1. BaHfN$_{2}$ in I-42d, no. 122, on the lattice of BaTiN2: HSE computed bandgap 3.22 eV [observed: unstrained BaHfN2 (P4/nmm): band gap 2.17 eV (polycrystal, optical absorption edge)]
2. HfIr$_{2}$Sc$_{3}$ in Fmm2, no. 42, on the lattice of HfSc3Co2: HSE lowest zone-center optical phonon frequency (negative if imaginary) 102.5 1/cm
3. CdLa$_{2}$Si in Fm-3m, no. 225: BLYP DOS near E$_{F}$ (about ±0.2 eV) 0.833 states/eV per atom, average Fermi velocity 3.269 10⁵ m/s
4. LaPt$_{2}$Si$_{2}$Zn in P-3m1, no. 164: r²SCAN DOS near E$_{F}$ (about ±0.2 eV) 0.425 states/eV per atom, isotropically averaged Drude plasma energy 5.270 eV, bare in-plane plasma frequency ω$_{p}$,ab 5.773 eV, ħω_p,c 4.082 eV, orientation-averaged ρλ product 12.79 10⁻¹⁶ Ω m², ρλ perpendicular to the c-axis 11.08 10⁻¹⁶ Ω m²
5. GaIrMgTi in F-43m, no. 216: r²SCAN computed lowest direct bandgap 1.376 eV
6. AsBeCs in P4/nmm, no. 129: WC formation energy -0.34 eV atom⁻¹
7. In2PSb in P3m1: PET-MAD-S 1.6 (machine-learned potential) elastic stiffness coefficient c$_{44}$ 20.34 GPa, isotropic Poisson ratio (VRH) 0.300, empirical Vickers hardness estimate 3.637 GPa, longitudinal wave velocity of the polycrystalline aggregate 3.996 km/s, polycrystalline shear wave velocity 2.137 km/s, Debye temperature derived from elastic moduli 228.4 K
8. BaO$_{3}$Pb$_{2}$ in Imma, no. 74: HLE16 electron band mass 1.12 m_e
9. AgAu$_{5}$Cd$_{2}$ in I4/mmm, no. 139: HSE bulk modulus K 118 GPa
10. HfO$_{3}$Pb in P2$_{1}$/m, no. 11: r²SCAN atomic volume 14.9 A^3/atom [observed: HfO3Pb (Pbam): volume 13.97 Å³/atom (diffraction)]
11. GaInO$_{7}$Zn$_{4}$ in P6$_{3}$/mmc, no. 194, -2.4% biaxial strain in the (11-20) plane: PBE0 computed lowest direct bandgap 3.530 eV
12. NiPd$_{3}$Si$_{8}$ in Pm-3m, no. 221: AM05 (remark: doubtful) DOS near E$_{F}$ (about ±0.4 eV) 0.317 states/eV per atom
13. O$_{6}$Pd$_{2}$PtRe in Cmmm, no. 65: DFT-LDA (remark: doubtful: it includes the strain energy of another functional's geometry) formation energy -0.90 eV atom⁻¹
14. Ag$_{2}$CV$_{2}$ in R-3m, no. 166: r2SCAN+D3(BJ)-ATM atomic volume 13.4 A^3/atom
15. MgGa2PbN4 in I-42m: vdW-DF-cx m$_{h}$* (harmonic average over directions) 0.250 m_e
16. Be$_{3}$Se$_{4}$Zn in P-43m, no. 215: WC (remark: doubtful: it includes the strain energy of another functional's geometry) formation energy referenced to the F-43m phases of ZnSe and BeSe 22.86 meV/atom
17. Ag$_{3}$FSe in R3, no. 146: PBEsol+D3 (remark: doubtful: it relaxed to a cell whose proportions differ from the given one's by over 8%) bulk modulus K 79 GPa
18. Zn3RuCdCa in R3m: WC (remark: doubtful: it includes the strain energy of another functional's geometry) formation energy referenced to the R-3m phases of Ca$_{2}$RuZn$_{3}$ and Cd$_{2}$RuZn$_{3}$ -74.22 meV/atom
19. Al$_{3}$AsPSb in P3m1, no. 156: r²SCAN (remark: without LO-TO splitting) maximum zone-center phonon frequency (no LO-TO splitting) 445 1/cm
20. AgBr$_{3}$ClRb$_{2}$ in Amm2, no. 38: GGA-PBEsol formation energy -1.27 eV atom⁻¹
21. ClCs$_{2}$Cu in Cmcm, no. 63: PET-MAD-S 1.6 (machine-learned potential) (remark: without LO-TO splitting) maximum zone-center phonon frequency (no LO-TO splitting) 230 1/cm
22. HgPbSe$_{2}$ in P-4m2, no. 115, +1% biaxial strain in the (110) plane: mBEEF computed bandgap 0.42 eV
23. TaPtSi in P63mc: HSE formation energy -0.65 eV atom⁻¹
24. delafossite CuLaO$_{2}$ in R-3m, no. 166: SevenNet-l3i5 (machine-learned potential) atomic volume 18.3 A^3/atom [observed: volume 18.10 Å³/atom (diffraction)]
25. MoPt$_{2}$Se$_{4}$Te$_{2}$ in P-3m1, no. 164: r²SCAN (remark: doubtful: it includes the strain energy of another functional's geometry) formation energy -0.41 eV atom⁻¹
26. MgS$_{2}$Sn in P3m1, no. 156: BEEF-vdW Debye temperature derived from elastic moduli 264.0 K
27. CrNTi$_{2}$ in R-3m, no. 166, on the lattice of Zr2CrN: r²SCAN (remark: without LO-TO splitting) maximum zone-center phonon frequency (no LO-TO splitting) 449 1/cm
28. CuGaSeS in Cc: HSE (remark: doubtful: it includes the strain energy of another functional's geometry) formation energy referenced to the I-42d phases of CuGaSe$_{2}$ and CuGaS$_{2}$ 5.538 meV/atom
29. AlInMgS$_{3}$Se in P1, no. 1: r²SCAN static dielectric constant ε$_{0}$ 7.6
30. AlInS$_{3}$ in Cmc2$_{1}$, no. 36: SevenNet-l3i5+D3(BJ) (machine-learned potential) atomic volume 22.1 A^3/atom
31. S$_{2}$Sn in R-3m, no. 166: TASK computed lowest direct bandgap 2.122 eV [observed: S2Sn (P-3m1): smallest direct gap 2.88 eV (optical measurement)]
32. BeInAlSe4 in I-4: GGA-PBEsol direction-averaged optical dielectric constant 7.129, polarization-averaged long-wavelength refractive index 2.670, birefringence n$_{∥}$ − n$_{⊥}$ relative to the optic axis -0.034